DFT results

Ba₂In₃Mg (Cm, #8) (at 0.5 GPa) was studied in r²SCAN, where its electronic density of states near the Fermi level (within about 0.2 eV) equals 0.485 states/eV per atom.

Within r²SCAN, AgCl₆Cu (R3̄, #148) is found to have an electronic density of states near the Fermi level (within about 0.2 eV) of 0.746 states/eV per atom.

Within GGA-PBEsol, Co₃Ni₂Pd (P6̄m2, #187) (-1% biaxial strain in the (11-20) plane) is found to have an electronic density of states near the Fermi level (within about 0.2 eV) of 1.029 states/eV per atom, a spin polarization near E_F of -68.89 %, a maximum site-projected spin moment of 1.800 Bohr magnetons, an elastic strain energy of 2.893 meV atom⁻¹ and an average in-plane normal stress (+ tensile, − compressive) of -4.099 GPa.

MnFe7N2 (I4/mmm) was studied in r²SCAN (remark: not the ground state), where its electronic density of states near the Fermi level (within about 0.2 eV) equals 0.604 states/eV per atom, its spin polarization near E_F equals -66.57 % and its maximum site-projected spin moment equals 3.103 Bohr magnetons.

Within LDA, ordered AlSnSe₁.₅S₀.₅ (Fmm2, #42) (-4.5% uniaxial strain along [010]) is found to have an electronic density of states near the Fermi level (within about 0.2 eV) of 0.221 states/eV per atom, an elastic strain energy of 7.161 meV atom⁻¹ and a σ_uniaxial (tensile > 0) of -2.328 GPa.

AlAs₄NSb₄ (I4̄, #82) (+1% uniaxial strain along [110], other dimensions held) was studied in rSCAN, where its electronic density of states near the Fermi level (within about 0.2 eV) equals 0.075 states/eV per atom.

Within WC, Ru2Ni3Ag (P4/mmm) is found to have an electronic density of states near the Fermi level (within about 0.2 eV) of 1.320 states/eV per atom.

aluminium diboride (AlB₂) (P6/mmm, #191) (+2.4% uniaxial strain along [11-20], other dimensions held) was studied in LDA, where its electronic density of states near the Fermi level (within about 0.2 eV) equals 0.121 states/eV per atom, its elastic strain energy equals 8.371 meV atom⁻¹ and its σ_uniaxial (tensile > 0) equals 13.06 GPa.

L12 trinickel aluminide was studied in optB86b-vdW, where its electronic density of states near the Fermi level (within about 0.2 eV) equals 0.903 states/eV per atom, its avg. Fermi velocity v_F equals 2.394 10⁵ m/s, its spin polarization near E_F equals -40.78 % and its maximum site-projected spin moment equals 0.253 Bohr magnetons. When it is measured, the ordered moment is 0.075 μB (cubic Cu3Au type (L1_2), for Ni, magnetisation).

CuLaO₃ (R3̄c, #167) (-1.2% uniaxial strain along [0001]) was studied in WC, where its electronic density of states near the Fermi level (within about 0.2 eV) equals 0.277 states/eV per atom.

Cu₄HfPd (F4̄3m, #216) was studied in r²SCAN, where its electronic density of states near the Fermi level (within about 0.2 eV) equals 0.459 states/eV per atom, its direction-averaged Drude plasma frequency equals 2.912 eV and its (ρλ)_avg over directions equals 25.72 10⁻¹⁶ Ω m².

Co₂PtTi (P4/mmm, #123) (-0.75% biaxial strain in the (001) plane) was studied in r²SCAN (remark: doubtful), where its electronic density of states near the Fermi level (within about 0.2 eV) equals 0.508 states/eV per atom, its avg. Fermi velocity v_F equals 3.168 10⁵ m/s, its spin polarization near E_F equals -89.21 %, its maximum site-projected spin moment equals 1.409 Bohr magnetons, its elastic strain energy equals 1.598 meV atom⁻¹ and its average in-plane normal stress (+ tensile, − compressive) equals -2.760 GPa.

Nb2PtS4Se2 (P3m1) was studied in SCAN, where its electronic density of states near the Fermi level (within about 0.2 eV) equals 0.474 states/eV per atom.

Al₃CoNiRu (P4mm, #99) (-1% biaxial strain in the (001) plane) was studied in GGA-PBEsol, where its electronic density of states near the Fermi level (within about 0.2 eV) equals 0.394 states/eV per atom, its direction-averaged Drude plasma frequency equals 4.075 eV, its ħω_p,ab equals 4.354 eV, its (ρλ)_avg over directions equals 15.65 10⁻¹⁶ Ω m², its resistivity–mean free path product in the basal plane equals 13.29 10⁻¹⁶ Ω m² and its ρλ along the c-axis equals 24.24 10⁻¹⁶ Ω m².

AuCaGaPd (R3m, #160) was studied in WC, where its electronic density of states near the Fermi level (within about 0.2 eV) equals 0.449 states/eV per atom and its avg. Fermi velocity v_F equals 7.465 10⁵ m/s.

CaPRh (P6₃/mmc, #194) was studied in rev-vdW-DF2, where its electronic density of states near the Fermi level (within about 0.2 eV) equals 0.684 states/eV per atom.

AlNi₅ (Cmmm, #65) was studied in r²SCAN, where its electronic density of states near the Fermi level (within about 0.2 eV) equals 0.751 states/eV per atom, its spin polarization near E_F equals -51.88 % and its maximum site-projected spin moment equals 0.527 Bohr magnetons.

Within OFR2, Mg₂NiSc₂ (I4/mmm, #139) (+2% biaxial strain in the (001) plane, other dimensions held) is found to have an electronic density of states near the Fermi level (within about 0.2 eV) of 0.532 states/eV per atom, an elastic strain energy of 6.898 meV atom⁻¹ and an average in-plane normal stress (+ tensile, − compressive) of 2.864 GPa.

HfZrAg2Cu2Al2 (P-4m2) (on the lattice of HfZrPd2Cu2Al2) was studied in r2SCAN+SOC, where its electronic density of states near the Fermi level (within about 0.2 eV) equals 0.313 states/eV per atom.

SrAlB2O6 (R-3) (on the lattice of SrInB2O6) was studied in r²SCAN, where its electronic density of states near the Fermi level (within about 0.2 eV) equals 0.485 states/eV per atom.

AuH₂Ti₂ (I4/mmm, #139) was studied in GGA-PBEsol, where its electronic density of states near the Fermi level (within about 0.2 eV) equals 0.834 states/eV per atom.

BaCu₃O₅Sr (Amm2, #38) (-1% biaxial strain in the (001) plane) was studied in AM05, where its electronic density of states near the Fermi level (within about 0.2 eV) equals 0.331 states/eV per atom, its elastic strain energy equals 1.541 meV atom⁻¹ and its average in-plane normal stress (+ tensile, − compressive) equals -1.716 GPa.

Within OFR2, LaAuZn2Ge (I4mm) is found to have an electronic density of states near the Fermi level (within about 0.2 eV) of 0.409 states/eV per atom.

ErKPo₂ (P6₃/mmc, #194) was studied in GGA-PBEsol (remark: doubtful), where its electronic density of states near the Fermi level (within about 0.2 eV) equals 1.927 states/eV per atom.